Simulation summary

When Sc₃Bi₂Te (No. 63) is calculated with r2SCAN+rVV10, the computed band gap is 0.00 eV.
We ran DFT-HSE06 on Gd₂Mo₄O₁₅ (No. 2) and found that its computed band gap is 3.81 eV.
When chalcopyrite ZnGeP2 (I-42d) is calculated with evGW0, the computed band gap is 2.08 eV. As measured, it has a band gap of 2.0 eV (single crystal, absorption edge and electroreflectance).
When CsBiO2 (C2/c) is calculated with DFT-HSE06, the computed band gap is 3.41 eV.
When Ba₃ZnO₄ (No. 167) is calculated with r2SCAN+rVV10, the computed band gap is 2.45 eV.
When Pb₂Ti₃O₈ (No. 12) is calculated with DD-r2SCANH with spin-orbit coupling, the computed band gap is 3.12 eV.
We ran DFT-HSE06 on YInSe3 (R3m) and found that its computed band gap is 1.52 eV.
We ran DFT-HSE06 on Zr₂TiSiO₈ (No. 3) and found that its computed band gap is 4.15 eV.
When orthorhombic SrCeO₃ is calculated with DFT-HSE06, the computed band gap is 4.22 eV.
We ran DFT-PBEsol on β-ZrSi (No. 63) and found that its computed band gap is 0.00 eV. Experimentally, ZrSi (phase not stated) has a band gap of 0 eV (metallic, no gap).
When ErMoN₂ (No. 62) is calculated with DFT-HSE06 (remark: 4f levels left out), the computed band gap is 0.00 eV.
When Mg₈Se₇S (No. 216) is calculated with DFT-HSE06, the computed band gap is 3.64 eV.